First-principles data

PET-OMat-S (machine-learned potential) gives Pb4SrTe5 [R-3m] (under biaxial strain of +0.8% in the (0001) plane) a volume per atom of 36.3 A^3/atom.
rev-vdW-DF2 gives GeSi2C3 [P3m1] a volume per atom of 11.7 A^3/atom.
DFT (PBEsol) predicts that LaNi4In [Cmmm] has a volume per atom of 15.5 A^3/atom.
DFT (PBEsol) gives RhPd3 [Cmmm] a volume per atom of 14.3 A^3/atom.
r2SCAN meta-GGA predicts that ordered In0.6Al0.4As0.4Sb0.6 [Cm] has a volume per atom of 30.0 A^3/atom.
PET-OMat-S (machine-learned potential) gives EuHCl [P4/nmm] (uniaxially strained by -1% along [110]) a volume per atom of 18.7 A^3/atom.
r2SCAN meta-GGA predicts that Y4PAsSb2 [P2/m] has a volume per atom of 26.7 A^3/atom.
r2SCAN meta-GGA predicts that NbPt [Pmma] has a volume per atom of 16.2 A^3/atom.
rVV10 predicts that Ta5Ru [Cmmm] has a volume per atom of 17.7 A^3/atom.
r2SCAN meta-GGA gives Sr4Sn3O10 [I4/mmm] (under biaxial strain of +0.8% in the (100) plane) a volume per atom of 14.2 A^3/atom.
DFT (PBEsol) predicts that BeZnPb2As4 [P1] has a volume per atom of 24.7 A^3/atom.
SevenNet-0 (machine-learned potential) gives RbBe4As2P [C2/m] a volume per atom of 17.5 A^3/atom.
rVV10 gives C14H8S2 [P21/c] (at 2 GPa) a volume per atom of 9.7 A^3/atom.
SevenNet-l3i5 (machine-learned potential) predicts that rhombohedral BiFeO3 [R3c] (under biaxial strain of +2% in the (11-20) plane) has a volume per atom of 13.3 A^3/atom. In the lab, unstrained BiFeO3 (R3c) shows a volume of 12.36 Å³/atom (296 K, diffraction).
HSE06 hybrid DFT predicts that BaZrF6 [Fm-3m] (under biaxial strain of -0.75% in the (110) plane) has a volume per atom of 24.3 A^3/atom. Measurements on unstrained BaZrF6 (Cmme) find a volume of 15.02 Å³/atom (293 K, diffraction).
DFT (PBEsol) gives ordered Cd0.25Hg0.75Se0.75Te0.25 [Amm2] a volume per atom of 30.2 A^3/atom.
r2SCAN meta-GGA predicts that Cu2ZnSiTe3S [Pc] has a volume per atom of 24.2 A^3/atom.
HSE06+D3 gives C20H8N2S4 [P2_1/c] (P = 1 GPa) a volume per atom of 11.2 A^3/atom. When C20H8N2S4 (P21/c) at ambient pressure is measured, the volume is 11.75 Å³/atom (173 K, diffraction).
r2SCAN meta-GGA gives GaAlNSb [Pmc2_1] a volume per atom of 18.4 A^3/atom.
r2SCAN meta-GGA gives V4Mo3Fe [P4/mmm] (remark: doubtful) a volume per atom of 14.0 A^3/atom.
r2SCAN+D3(BJ)-ATM predicts that C5H4N2O3Te2 [P-1] has a volume per atom of 13.9 A^3/atom.
r2SCAN meta-GGA gives CuAg7 [Fm-3m] (-1% biaxial strain in the (100) plane) a volume per atom of 16.5 A^3/atom.
r2SCAN meta-GGA gives PdIn [Cmcm] a volume per atom of 20.3 A^3/atom.
DFT (PBEsol) gives MnAl2Ge [P6_3/mmc] a volume per atom of 14.2 A^3/atom.